Calculated properties

Task: estimate the Stillinger-Weber (force field) result for hexagonal CdS (P = 4 GPa).
Answer: V/N 23.4 Å³ per atom
As measured, CdS (P63mc) at ambient pressure has a volume of 25.12 Å³/atom (diffraction).

Task: estimate the DFT-PBEsol result for SiPt [Pmma].
Answer: V/N 14.3 Å³ per atom
Experimentally, SiPt (Pnma) has a volume of 14.79 Å³/atom (diffraction).

Task: estimate the TPSS result for SrCa3O4 [Pm-3m].
Answer: V/N 14.9 Å³ per atom

Task: estimate the DFT-r2SCAN result for 1T-LiTiS2 [P-3m1].
Answer: V/N 15.9 Å³ per atom
In experiments on LiTiS2 (P-3m1), the volume is 16.03 Å³/atom (diffraction).

Task: estimate the EAM (force field) result for alpha-W (biaxial ε_∥ = +2%, (111) plane).
Answer: V/N 15.9 Å³ per atom
Experimentally, unstrained W (Im-3m) has a volume of 15.85 Å³/atom (298 K, diffraction).

Q: What does DFT-PBE give for B2 PdCu [Pm-3m] (+3% biaxial strain in the (110) plane)?
A: The V/N is 14.1 Å³ per atom.
Measurements on unstrained PdCu (Pm-3m) find a volume of 13.34 Å³/atom (diffraction).

Task: estimate the MS2 result for rock-salt BaSe [Fm-3m] (-1.5% biaxial strain in the (001) plane).
Answer: V/N 35.4 Å³ per atom
Experimentally, unstrained BaSe (Fm-3m) has a volume of 35.94 Å³/atom (diffraction).

Task: estimate the PET-OMat-S (machine-learned potential) result for zinc-blende ZnTe.
Answer: V/N 29.5 Å³ per atom
As measured, it has a volume of 28.22 Å³/atom (diffraction).

Task: estimate the DFT-PBEsol result for CaC2-type SrC2 (under uniaxial strain of -2% in the [110] direction).
Answer: V/N 18.1 Å³ per atom
Experiment gives unstrained SrC2 (I4/mmm) a volume of 19.09 Å³/atom (diffraction).

Q: What does optB88-vdW give for WSi [P-6m2]?
A: The V/N is 15.2 Å³ per atom.

Q: What does DFT (LDA) give for Li2RhGa [F-43m]?
A: The V/N is 12.6 Å³ per atom.
When it is measured, the volume is 13.72 Å³/atom (diffraction).

Q: What does DFT-PBE give for L1₁-ordered PtCu?
A: The V/N is 14.0 Å³ per atom.

Task: estimate the PET-OMat-S (machine-learned potential) result for Pt [Fm-3m] (under uniaxial strain of -1.6% in the [110] direction).
Answer: V/N 15.6 Å³ per atom
In the lab, unstrained Pt (Fm-3m) shows a volume of 15.08 Å³/atom (diffraction).

Q: What does DFT-r2SCAN give for antifluorite Rb2Se [Fm-3m]?
A: The V/N is 43.5 Å³ per atom.
Experiment gives Rb2Se (Fm-3m) a volume of 42.97 Å³/atom (diffraction).

Task: estimate the PET-OMat-S (machine-learned potential) result for Y2Si [R-3m].
Answer: V/N 29.8 Å³ per atom

Q: What does DFT (LDA) give for Pt4Te3S [I-42m]?
A: The V/N is 23.6 Å³ per atom.

Q: What does rev-vdW-DF2 give for BN [Fmm2]?
A: The V/N is 9.0 Å³ per atom.
Measurements on BN (F-43m) find a volume of 5.91 Å³/atom (diffraction).

Q: What does rSCAN give for zinc-blende GaP [F-43m] (biaxial ε_∥ = +0.75%, (001) plane)?
A: The V/N is 20.7 Å³ per atom.
Experimentally, unstrained GaP (F-43m) has a volume of 20.24 Å³/atom (diffraction).

Q: What does DFT-PBEsol give for NiSi2 [Fm-3m]?
A: The V/N is 13.0 Å³ per atom.
Measurements on it find a volume of 13.17 Å³/atom (diffraction).

Task: estimate the DFT-PBEsol result for cristobalite-type BAsO4 [I-4] (+1.5% biaxial strain in the (001) plane).
Answer: V/N 11.8 Å³ per atom
Experiment gives unstrained BAsO4 (I-4) a volume of 11.26 Å³/atom (diffraction).

Q: What does DFT-PBEsol give for GaAlN2 [R-3m]?
A: The V/N is 8.9 Å³ per atom.

Task: estimate the DFT (LDA) result for face-centered cubic Rh (P = 20 GPa).
Answer: V/N 12.5 Å³ per atom
In the lab, Rh (Fm-3m) at ambient pressure shows a volume of 13.75 Å³/atom (diffraction).

Q: What does DFT-PBEsol give for alpha-Mg3Bi2 [P-3m1]?
A: The V/N is 27.5 Å³ per atom.

Q: What does DFT-PBEsol give for B2 RuAl (under uniaxial strain of -1.6% in the [110] direction)?
A: The V/N is 13.1 Å³ per atom.
As measured, unstrained RuAl (Pm-3m) has a volume of 13.39 Å³/atom (diffraction).

Task: estimate the DFT-PBEsol result for VAs [P63/mmc].
Answer: V/N 14.7 Å³ per atom

Q: What does DFT-PBEsol give for sylvite (KCl)?
A: The V/N is 30.1 Å³ per atom.
Measurements on KCl (Fm-3m) find a volume of 31.15 Å³/atom (diffraction).

Task: estimate the GFN1-xTB (tight binding) result for SiC [P3m1] (-1% uniaxial strain along [1-100]).
Answer: V/N 11.5 Å³ per atom
Experiment gives unstrained SiC (R3m) a volume of 10.33 Å³/atom (diffraction).

Q: What does DFT-PBEsol give for antifluorite Na2S [Fm-3m] (at 6 GPa)?
A: The V/N is 19.8 Å³ per atom.
Experiment gives Na2S (Fm-3m) at ambient pressure a volume of 23.39 Å³/atom (diffraction).

Q: What does DFT-r2SCAN give for beta-cristobalite SiO2 [I-42d] (-1.5% biaxial strain in the (110) plane)?
A: The V/N is 14.6 Å³ per atom.
When unstrained SiO2 (P3221) is measured, the volume is 12.57 Å³/atom (diffraction).

Task: estimate the DFT-PBE result for antifluorite Na2Te.
Answer: V/N 33.4 Å³ per atom
Experimentally, it has a volume of 32.60 Å³/atom (diffraction).

Task: estimate the DFT (LDA) result for Heusler HfPd2Al.
Answer: V/N 15.6 Å³ per atom

Q: What does DFT-PBE give for magnesite (MgCO3)?
A: The V/N is 9.7 Å³ per atom.
Experiment gives MgCO3 (R-3c) a volume of 9.30 Å³/atom (diffraction).